Computed values

crystal; space group; case; method; remark; result; observed
BiSmCuO₄; I4mm, no. 107; under uniaxial strain of +2.4% in the [100] direction, other dimensions fixed; DFT (PBE); -; "electronic DOS in a window of about ±0.2 eV centered on the Fermi energy 0.745 states/eV per atom; spin polarisation in the vicinity of the Fermi level 86.46 %; largest single-site spin moment (m_max) 4.952 μB; strain energy per atom 4.744 meV per atom; stress along the uniaxial loading direction (positive for tension) 4.790 GPa"; -
hcp Y; P6₃/mmc, no. 194; -; DFT (PBE); -; electronic DOS in a window of about ±0.2 eV centered on the Fermi energy 1.981 states/eV per atom; -
FePd₃; Pm3̄m, no. 221; same cell size and shape as FeCo₃; WC; -; "electronic DOS in a window of about ±0.2 eV centered on the Fermi energy 0.939 states/eV per atom; ⟨vF⟩ 3.011 10⁵ m/s; spin polarisation in the vicinity of the Fermi level -51.25 %; largest single-site spin moment (m_max) 2.864 μB"; unstrained FePd3 (Cu3Au (L1_2) type, ordered, Pm-3m): ordered moment = 3 μB (for Fe, extrapolated to 0 K, neutron diffraction and magnetization)
InBP₂; R3m, no. 160; -; DFT (PBE); doubtful; electronic DOS in a window of about ±0.2 eV centered on the Fermi energy 0.055 states/eV per atom; -
Sc₂TaSbN₄; P6̄m2, no. 187; -; WC; -; electronic DOS in a window of about ±0.2 eV centered on the Fermi energy 0.214 states/eV per atom; -
AgCuPtSn; F4̄3m, no. 216; -; DFT (PBE); -; "electronic DOS in a window of about ±0.2 eV centered on the Fermi energy 0.355 states/eV per atom; ⟨vF⟩ 9.336 10⁵ m/s"; -
Fe₂Co₃Pt₃; Fmmm, no. 69; -; DFT-LDA; -; "electronic DOS in a window of about ±0.2 eV centered on the Fermi energy 0.928 states/eV per atom; spin polarisation in the vicinity of the Fermi level -43.31 %; largest single-site spin moment (m_max) 2.736 μB"; -
fcc Co; -; +0.5% isotropic strain within the (110) plane; DFT (PBE); -; "electronic DOS in a window of about ±0.2 eV centered on the Fermi energy 1.200 states/eV per atom; ⟨vF⟩ 3.656 10⁵ m/s; spin polarisation in the vicinity of the Fermi level -74.45 %; largest single-site spin moment (m_max) 1.646 μB; strain energy per atom 0.691 meV per atom; average in-plane stress (tensile positive) 2.115 GPa"; Co (cubic close-packed (fcc), nanocrystalline, Fm-3m): ordered moment = 1.8 μB (film, 21.6 nm, for Co, 300 K, SQUID magnetometry)
CoNi₂Si₆; P3̄m1, no. 164; -3% isotropic strain within the (0001) plane; DFT (PBE); -; "electronic DOS in a window of about ±0.2 eV centered on the Fermi energy 0.167 states/eV per atom; strain energy per atom 25.87 meV per atom; average in-plane stress (tensile positive) -11.65 GPa"; -
BaHfAl₄; F4̄3m, no. 216; -; DFT-LDA; -; electronic DOS in a window of about ±0.2 eV centered on the Fermi energy 0.734 states/eV per atom; -
trigonal Ti₂C; R3̄m, no. 166; (101̄0) in-plane biaxial strain of -1.5%, no out-of-plane cell relaxation; DFT (PBEsol); -; "electronic DOS in a window of about ±0.2 eV centered on the Fermi energy 0.571 states/eV per atom; ⟨vF⟩ 3.078 10⁵ m/s; strain energy per atom 8.132 meV per atom; average in-plane stress (tensile positive) -5.642 GPa"; -
LaFeO3; Pm-3m; on the lattice of LaAlO3; DFT (PBE); -; "electronic DOS in a window of about ±0.2 eV centered on the Fermi energy 0.487 states/eV per atom; spin polarisation in the vicinity of the Fermi level -63.64 %; largest single-site spin moment (m_max) 2.448 μB"; unstrained LaFeO3 (orthorhombic perovskite, Pnma): ordered moment = 4.6 μB (for Fe)
TiPt₂SeTe₅; P3m1, no. 156; -; DFT (PBE); -; "electronic DOS in a window of about ±0.2 eV centered on the Fermi energy 0.399 states/eV per atom; spin polarisation in the vicinity of the Fermi level 59.53 %; largest single-site spin moment (m_max) 0.596 μB"; -
TiB; Pnma, no. 62; under +2.25% shear between [100] and [001]; DFT-LDA; -; electronic DOS in a window of about ±0.2 eV centered on the Fermi energy 0.514 states/eV per atom; -
MnP-type ZrTe; -; -; optB86b-vdW; -; electronic DOS in a window of about ±0.2 eV centered on the Fermi energy 0.398 states/eV per atom; -
CrCS; Pmn2₁, no. 31; (001) in-plane biaxial strain of +1.6%, no out-of-plane cell relaxation; DFT-LDA; -; "electronic DOS in a window of about ±0.2 eV centered on the Fermi energy 0.662 states/eV per atom; strain energy per atom 6.013 meV per atom; average in-plane stress (tensile positive) 5.413 GPa"; -
Ti₉Nb; P6̄m2, no. 187; under 5 GPa; DFT (PBEsol); -; electronic DOS in a window of about ±0.2 eV centered on the Fermi energy 1.200 states/eV per atom; -
WC-type TaN; -; under 9 GPa; DFT-LDA; -; electronic DOS in a window of about ±0.2 eV centered on the Fermi energy 0.037 states/eV per atom; -
cubic perovskite SrNbO₃; -; (001) in-plane biaxial strain of +1%, no out-of-plane cell relaxation; LDA+SOC; -; electronic DOS in a window of about ±0.2 eV centered on the Fermi energy 0.255 states/eV per atom; -
face-centered cubic Pd; -; -; DFT-LDA; -; "electronic DOS in a window of about ±0.2 eV centered on the Fermi energy 2.114 states/eV per atom; ⟨vF⟩ 2.999 10⁵ m/s"; -
Pb₅C₄Ge; R3m, no. 160; -; PW91; -; electronic DOS in a window of about ±0.2 eV centered on the Fermi energy 0.197 states/eV per atom; -
TiTaNbN3; P3m1; -; WC; -; electronic DOS in a window of about ±0.2 eV centered on the Fermi energy 0.417 states/eV per atom; -
InGa₄P₂Sb₃; R3m, no. 160; -1.5% isotropic strain within the (0001) plane; PBE+D3(BJ); -; electronic DOS in a window of about ±0.2 eV centered on the Fermi energy 0.028 states/eV per atom; -
MoNbS₄; P6̄m2, no. 187; +1.2% isotropic strain within the (0001) plane; DFT-LDA; -; "electronic DOS in a window of about ±0.2 eV centered on the Fermi energy 0.435 states/eV per atom; strain energy per atom 4.015 meV per atom; average in-plane stress (tensile positive) 3.164 GPa"; -